Zr6Co6Ni17 [Fm-3m, no. 225] by GGA-PBE -> E_form -0.3 eV atom⁻¹
3R-molybdenum(IV) selenide by PBE+D3(BJ) -> reciprocal of the direction-averaged inverse hole effective mass 0.885 m_0 [experimental value: MoSe2 (P63/mmc): hole mass 0.6 m_e (monolayer, 80 K, micro-ARPES)]
titanium disulphide [P-3m1, no. 164] by PBE+D3(BJ) -> ρ_calc 3.461 g cm⁻³, average nearest-neighbor distance 2.410 Å, unit-cell edge length a 3.359 Å, lattice parameter c 5.498 Å, average of the 6 shortest interatomic distances from the Ti site 2.410 Å [experimental value: density 3.22 g/cm³ (293 K), a = 3.405, c = 5.691 Å (C6)]
HT-clinoenstatite magnesium metasilicate, uniaxial strain ε = -2% along [001] by GGA-PBE -> maximum first-shell Si–neighbour separation r_max 1.687 Å, average Poisson strain 0.495 %
Ba2InSbO6 [P4/mmm, no. 123] by PBE+D3(BJ) -> G_Hill 77.11 GPa, polycrystalline Young's modulus (Hill) 190.3 GPa, elastic constant C11 248.2 GPa, elastic constant C12 66.62 GPa, elastic constant C13 58.39 GPa, elastic constant C33 212.2 GPa
WNbS3Se [P3m1, no. 156] by GGA-PBE (remark: doubtful: it includes the strain energy of another functional's geometry) -> E_form -0.8 eV atom⁻¹
CoNi4Cu5 [P-6m2, no. 187], 20 GPa by revPBE -> calculated band gap 0.0 eV
YGa2 [P6/mmm, no. 191] by GGA-PBEsol -> ρ_calc 6.249 g cm⁻³, average nearest-neighbor distance 2.648 Å, unit-cell edge length a 4.160 Å, lattice parameter c 4.049 Å, average of the 12 shortest interatomic distances from the Y site 3.141 Å [experimental value: a = 4.2, c = 4.1 Å]
NdPd2Si2 [I4/mmm, no. 139], under biaxial strain of +2.4% in the (001) plane, other dimensions fixed by r²SCAN -> calculated band gap 0.0 eV
Ba2ZrTiO6 [Fm-3m, no. 225], uniaxial strain ε = -0.5% along [111] by GGA-PBE -> calculated band gap 2.3 eV [experimental value: unstrained Ba2ZrTiO6 (alloy, Pm-3m): band gap 3.3 eV (diffuse reflectance)]
Ge2As2Te5 [P-3m1, no. 164], under biaxial strain of -0.8% in the (0001) plane by rSCAN -> calculated band gap 0.3 eV
Mn5Pd [P-3m1, no. 164] by GGA-PBE -> density of states within about 0.4 eV of the Fermi energy 1.345 states/eV per atom